Simulation summary

r2SCAN gives trigonal lutetium oxysulfide (P-3m1) a calculated electronic band gap of 3.55 eV. Experiment gives it a band gap of 4.48 eV (powder, diffuse reflectance). WC predicts that wurtzite aluminum nitride has a calculated electronic band gap of 4.19 eV. In experiments on it, the band gap is 6.2 eV (2H, 300 K). r2SCAN predicts that cubic CsTlI3 (Pm-3m) has a calculated electronic band gap of 0.00 eV. PBE+SOC predicts that tetragonal HfNi2Si2 (I4/mmm) has a calculated electronic band gap of 0.00 eV. r2SCAN predicts that hexagonal Ti12In2GaSn (P-6m2) has a calculated electronic band gap of 0.00 eV. r2SCAN+rVV10 gives trigonal SnMoS2Se2 (P3m1) ((0001)-plane biaxial strain: +1.5%) a calculated electronic band gap of 0.00 eV. PBEsol gives rhombohedral HfNbCN (R3m) (-1.5% strain applied along the [0001] axis) a calculated electronic band gap of 0.00 eV. r2SCANh predicts that rhombohedral Zn2Cd2SeTe3 (R3m) has a calculated electronic band gap of 1.40 eV. PBEsol predicts that trigonal MnCo2 (P-3m1) (+1% strain applied along the [1-100] axis) has a calculated electronic band gap of 0.00 eV. PBEsol predicts that rhombohedral CaB2SnO6 (R-3) has a calculated electronic band gap of 3.92 eV. GFN1-xTB (tight binding) gives a sheet of Mo3S4Se2 a calculated electronic band gap of 1.26 eV. PBE gives tetragonal GaAl6As7 (I-4m2) a calculated electronic band gap of 1.50 eV. r2SCAN predicts that TaCu (P-6m2) has a calculated electronic band gap of 0.00 eV. PBE0 predicts that Sc2TaBiO8 (I-4) has a calculated electronic band gap of 3.79 eV. PW91 gives rhombohedral InAlTe2 (R-3m) a calculated electronic band gap of 0.00 eV. r2SCAN gives monoclinic Pt2Ni6GeSi7 (Pm) ((001)-plane biaxial strain: -3%) a calculated electronic band gap of 0.00 eV.